{"compound": "Mo13P3N12", "space_group": "P-62m", "method": "r2SCAN+rVV10", "maximum local magnetic moment [μ_B]": 1.17, "volume magnetization μ_0M [T]": 0.00, "magnitude of the spin polarisation of the Fermi-level density of states [%]": 0.00, "energy advantage of parallel spin alignment over the best alternative arrangement [meV per magnetic atom]": -157.7}
{"compound": "Nb₁₂CrGa₅C₆", "space_group": "#189", "method": "r2SCAN", "maximum local magnetic moment [μ_B]": 3.37, "volume magnetization μ_0M [T]": 0.00, "magnitude of the spin polarisation of the Fermi-level density of states [%]": 0.00, "energy advantage of parallel spin alignment over the best alternative arrangement [meV per magnetic atom]": -22}
{"compound": "triclinic perovskite BiNiO₃", "measured": "ordered moment 1.76 μB (for Ni, 5 K, neutron powder diffraction)", "method": "r2SCAN+U", "maximum local magnetic moment [μ_B]": 1.66, "volume magnetization μ_0M [T]": 0.00, "energy advantage of parallel spin alignment over the best alternative arrangement [meV per magnetic atom]": -57}
{"compound": "CaFe4Al6Si2", "space_group": "Immm", "method": "r2SCAN", "maximum local magnetic moment [μ_B]": 1.94, "volume magnetization μ_0M [T]": 0.00, "magnitude of the spin polarisation of the Fermi-level density of states [%]": 0.00, "energy advantage of parallel spin alignment over the best alternative arrangement [meV per magnetic atom]": -14}
{"compound": "YCr", "space_group": "#57", "method": "r2SCAN", "remark": "the magnetic order is undecided", "maximum local magnetic moment [μ_B]": 3.23, "volume magnetization μ_0M [T]": 0.16, "magnitude of the spin polarisation of the Fermi-level density of states [%]": 4}
{"compound": "Co4Al3Ge", "space_group": "Im-3m", "method": "r2SCAN", "maximum local magnetic moment [μ_B]": 0.76, "volume magnetization μ_0M [T]": 0.00, "magnitude of the spin polarisation of the Fermi-level density of states [%]": 0.00, "energy advantage of parallel spin alignment over the best alternative arrangement [meV per magnetic atom]": -11}
{"compound": "InRhVO₆", "space_group": "#102", "method": "r2SCAN", "maximum local magnetic moment [μ_B]": 0.48, "volume magnetization μ_0M [T]": 0.12, "magnitude of the spin polarisation of the Fermi-level density of states [%]": 100, "energy advantage of parallel spin alignment over the best alternative arrangement [meV per magnetic atom]": 11}
{"compound": "Mn₃Rh₄Ge", "space_group": "#166", "method": "r2SCAN", "maximum local magnetic moment [μ_B]": 3.80, "volume magnetization μ_0M [T]": 0.00, "magnitude of the spin polarisation of the Fermi-level density of states [%]": 0.00, "energy advantage of parallel spin alignment over the best alternative arrangement [meV per magnetic atom]": -143}
{"compound": "CrCoIrPdPtZn₃", "space_group": "#129", "method": "r2SCAN", "remark": "the magnetic order is undecided", "maximum local magnetic moment [μ_B]": 1.94, "volume magnetization μ_0M [T]": 0.30, "magnitude of the spin polarisation of the Fermi-level density of states [%]": 34, "energy advantage of parallel spin alignment over the best alternative arrangement [meV per magnetic atom]": -0.4}
{"compound": "Fe₆Al₂C", "space_group": "#225", "method": "r2SCAN", "maximum local magnetic moment [μ_B]": 2.39, "volume magnetization μ_0M [T]": 0.00, "magnitude of the spin polarisation of the Fermi-level density of states [%]": 0.00, "energy advantage of parallel spin alignment over the best alternative arrangement [meV per magnetic atom]": -5}
{"compound": "Y₂GaP₃", "space_group": "#156", "method": "r2SCAN+rVV10", "remark": "the magnetic order is undecided", "maximum local magnetic moment [μ_B]": 0.14, "volume magnetization μ_0M [T]": 0.00, "magnitude of the spin polarisation of the Fermi-level density of states [%]": 10}
{"compound": "TiVN2", "space_group": "P63/mmc", "method": "r2SCAN", "maximum local magnetic moment [μ_B]": 0.84, "volume magnetization μ_0M [T]": 0.00, "magnitude of the spin polarisation of the Fermi-level density of states [%]": 0.00, "energy advantage of parallel spin alignment over the best alternative arrangement [meV per magnetic atom]": -32}
{"compound": "Ba₂BiCoO₅", "space_group": "#14", "method": "r2SCAN+U", "maximum local magnetic moment [μ_B]": 2.72, "volume magnetization μ_0M [T]": 0.00, "energy advantage of parallel spin alignment over the best alternative arrangement [meV per magnetic atom]": -6}
{"compound": "Cr₂TiNb₁₀VO₈", "space_group": "#123", "method": "r2SCAN", "maximum local magnetic moment [μ_B]": 2.78, "volume magnetization μ_0M [T]": 0.19, "magnitude of the spin polarisation of the Fermi-level density of states [%]": 20, "energy advantage of parallel spin alignment over the best alternative arrangement [meV per magnetic atom]": 6}
{"compound": "Ag5TiS4", "space_group": "P2/c", "method": "r2SCAN+rVV10", "remark": "the magnetic order is undecided", "maximum local magnetic moment [μ_B]": 0.38, "energy advantage of parallel spin alignment over the best alternative arrangement [meV per magnetic atom]": -2}
{"compound": "Cs₂BiCu₃F₁₁", "space_group": "#6", "method": "r2SCAN+U", "remark": "the magnetic order is undecided", "maximum local magnetic moment [μ_B]": 0.81, "volume magnetization μ_0M [T]": 0.00, "energy advantage of parallel spin alignment over the best alternative arrangement [meV per magnetic atom]": -13}